First-principles data

RhCo₇ (P6̄m2), biaxial ε_∥ = +2.4%, (112̄0) plane | r2SCAN | volume 11.5 Å³ per atom
KSrCO3F (P-6m2) | WC | volume 15.9 Å³ per atom [experimental value: volume = 16.07 Å³/atom (293 K, diffraction)]
C₈H₁₂Cl₄N₄O₂V₂ (P1̄), under 0.5 GPa | HSE06+D3 | volume 12.8 Å³ per atom [experimental value: C8H12Cl4N4O2V2 (P-1) at ambient pressure: volume = 13.76 Å³/atom (120 K, diffraction)]
ErLi2Au3 (P4/mmm) | MS-B86bl (remark: not the ground state; doubtful: the cell isn't fully relaxed) | volume 17.7 Å³ per atom
BaPb5ZrO8 (Immm) | PBEsol | volume 18.1 Å³ per atom
Ag5Ge (R32) | r2SCAN | volume 17.3 Å³ per atom
HfV₂Te₄ (Cm) | r2SCAN | volume 26.1 Å³ per atom
body-centered tetragonal indium | r2SCAN | volume 26.3 Å³ per atom [experimental value: volume = 26.02 Å³/atom (diffraction)]
Lu₂ScAlO₆ (C2/m) | WC | volume 11.0 Å³ per atom
NiCo₂Ge₂ (P4/mbm), under 5 GPa | r2SCAN | volume 11.6 Å³ per atom
chalcopyrite CuAlS2 (I-42d), -1% biaxial strain in the (001) plane | HSE06 | volume 18.4 Å³ per atom [experimental value: unstrained CuAlS2 (I-42d): volume = 18.57 Å³/atom (diffraction)]
CsRb₂Ag₃BiSb (R3m) | HSE06 | volume 36.6 Å³ per atom
LaFeIrSi₂ (F222), I4̄m2 ordered phase | PET-OMat-S (machine-learned potential) | volume 17.1 Å³ per atom
LaOH (R3̄m) | r2SCAN | volume 15.7 Å³ per atom
Cr₃Ge (Pm3̄n), biaxial ε_∥ = -3%, (111) plane | PET-OMAD-S (machine-learned potential) | volume 11.2 Å³ per atom
Mg₂Ni₁₀As₃P (C2) | HSEsol | volume 12.5 Å³ per atom